Simulation summary

Q: What does r²SCAN+U give for a (113) slab of CrHfO₆Sb (space group Pnc2) (remark: may be polar)?
A: The surface energy per unit area is 1.56 J/m2.

Q: What does r2SCAN give for SiO2 (space group P21) (remark: the crystal is unstable)?
A: The −ΔE_rxn with H2O(s) is 7.54 eV per molecule.

Q: What does HSE06 give for Al₄Be₆NaO₁₅Sb (space group R3m)?
A: The computed smallest direct band-gap energy E_g,dir is 5.97 eV and the computed E_g (with SOC) is 5.96 eV.

Task: estimate the r2SCAN result for GaLiMg (space group Pnma).
Answer: density 3.20 g/cm^3, energy relative to the most stable decomposition products 33 meV/atom, cohesive energy (E_coh) 2.27 eV/atom and DOS(E_F) 0.21 per eV per atom

Task: estimate the r2SCAN result for SrAg6Al4Ge2O12 (space group Cm).
Answer: density 6.18 g/cm^3, energy relative to the most stable decomposition products 92 meV/atom, cohesive energy (E_coh) 5.01 eV/atom and DOS(E_F) 0.05 per eV per atom

Task: estimate the r²SCAN+U result for Ag₂CoFeO₄ (space group R3̄m) (gap: own, wavelength: 193, thickness: 500).
Answer: computed optical absorption edge minus bandgap 0.25 eV, computed Kane energy at the minimum direct band gap 0.03 eV, 193 nm refractive index 1.20 and birefringence at 193 nm 0.077

Q: What does PBEsol give for TiTa2Re2 (space group I4/mmm)?
A: The net magnetic moment μ is 0.00 μB per atom.

Q: What does HSE06 give for Ac₂O₇Sn₂ (space group Fd3̄m) (carriers: holes)?
A: The minimum effective mass of holes over all directions at the HSE06 level is 1.28 m_0, the largest principal hole effective mass (HSE06) is 1.28 m_0, the assured m*_DOS,h (HSE06) is 1.11 m_0, the p-type Fermi surface complexity factor calculated with the HSE06 hybrid functional is 0.8, the assured hole Fermi surface complexity factor (HSE06) is 0.8 and the minimum same-k energy spacing between the topmost valence band and the next near the valence band maximum in HSE06 is 0.06 eV.

Q: What does r²SCAN, for the best-conducting or the mean polarisation give for Ba3Ag2 (space group R-3)?
A: The lowest plasmon excitation energy (polarization-averaged or polarized along the best-conducting direction) is 4.57 eV.

Task: estimate the r2SCAN result for Be₂Ge₃O₈ (space group C2/m).
Answer: phonon thermal conductivity κ_ph in the direction where it is highest, from the Boltzmann equation with r2SCAN at room temperature 53.90 W/m·K

Q: What does r2SCAN give for AgAuCuTe₆Y₃ (space group P3)?
A: The bulk elastic modulus is 51 GPa.

Task: estimate the r²SCAN+rVV10 result for TlCdAsSe3 (space group Pmn21).
Answer: G 9 GPa and elastic modulus 23 GPa

Task: estimate the r2SCAN result for Pt₂SSe (space group P4̄m2).
Answer: density 10.30 g/cm^3 and energy relative to the most stable decomposition products 28 meV/atom

Q: What does HSE06 give for O₈PdRe₂ (space group P4̄)?
A: The computed band-gap energy is 3.25 eV.

Task: estimate the r²SCAN+rVV10 result for Ca₂GePbTe₄ (space group Cmmm).
Answer: bulk elastic modulus 46 GPa

Q: What does linear response in r²SCAN give for MoNb₂Ti (space group F4̄3m) (spin-orbit: if heavy)?
A: The dimensionless e-ph coupling constant is 1.48.
In experiments on MoNb2Ti (alloy, Im-3m), the electron–phonon coupling constant is 0.55 (by McMillan's formula, McMillan formula from Tc and Debye temperature).

Q: What does r2SCAN give for the (001) surface of D022 TaAl3 (space group I4/mmm)?
A: The surface energy per unit area is 2.22 J/m2.

Task: estimate the r2SCAN result for InIrZr (space group P6̄2m).
Answer: computed band-gap energy 0.00 eV

Q: What does r²SCAN+rVV10 give for a (100) slab of CsCl-type CaTe (remark: may be polar)?
A: The surface energy per unit area is 1.51 J/m2.

Q: What does r²SCAN+rVV10 give for GeMgN₂ (space group P4̄m2)?
A: The computed smallest direct band-gap energy E_g,dir is 2.39 eV.
Experimentally, GeMgN2 (Pna21) has a band gap of 4.28 eV (film, optical transmittance).

Q: What does r²SCAN+U with independent particles and r²SCAN+U's gap give for O₃Ti₂ (space group C2/c)?
A: The spread in the absorption edge across light polarizations is 0.14 eV, the independent-particle electronic dielectric constant is 6.86, the linear absorption coefficient at a wavelength of 589 nm is 17.10 per μm and the theoretical maximum solar cell efficiency for a film 30 nm thick is 10.6 %.
Experimentally, O3Ti2 (R-3c) has an electronic permittivity of 27.7 (along c, IR reflectance oscillator fit).

Task: estimate the r²SCAN+rVV10 result for GaIrSe₃ (space group R3m).
Answer: G 32 GPa and elastic modulus 79 GPa

Task: estimate the r²SCAN+U+rVV10 result for Na₂Ni₃O₇ (space group P1̄).
Answer: enthalpy of formation -1.06 eV/atom

Task: estimate the r2SCAN result for Cs₂GePb (space group I4₁cd).
Answer: bulk elastic modulus 12 GPa

Q: What does r²SCAN+rVV10 give for In₂SbSe₂ (space group C2/m)?
A: The density is 5.99 g/cm^3 and the cohesive energy (E_coh) is 3.22 eV/atom.

Task: estimate the HSE06, of the electrons alone, at long wavelengths result for chalcopyrite BCuSe₂.
Answer: refractive index anisotropy (Δn) 0.034 and index of refraction 2.776

Task: estimate the r2SCAN result for AlIrO₄Zn (space group Imma).
Answer: bulk elastic modulus 203 GPa

Task: estimate the r2SCAN result for AlCuPd₂Zn₂ (space group P2₁2₁2₁).
Answer: enthalpy of formation -0.50 eV/atom

Q: What does r2SCAN give for N₅O₂Sc₇ (space group Immm)?
A: The density is 4.40 g/cm^3, the energy relative to the most stable decomposition products is 2 meV/atom, the cohesive energy (E_coh) is 6.68 eV/atom and the DOS(E_F) is 0.19 per eV per atom.

Task: estimate the HSE06 result for Bi₁₄O₂₆Te₇ (space group Fmm2).
Answer: computed band-gap energy 0.81 eV

Q: What does r2SCAN give for C₆Na (space group R3m)?
A: The enthalpy of formation is 0.04 eV/atom.

Task: estimate the r²SCAN+U result for MgO₄W (space group C2/m).
Answer: density 5.93 g/cm^3 and energy relative to the most stable decomposition products 38 meV/atom
When MgO4W (P2/c) is measured, the density is 6.89 g/cm³.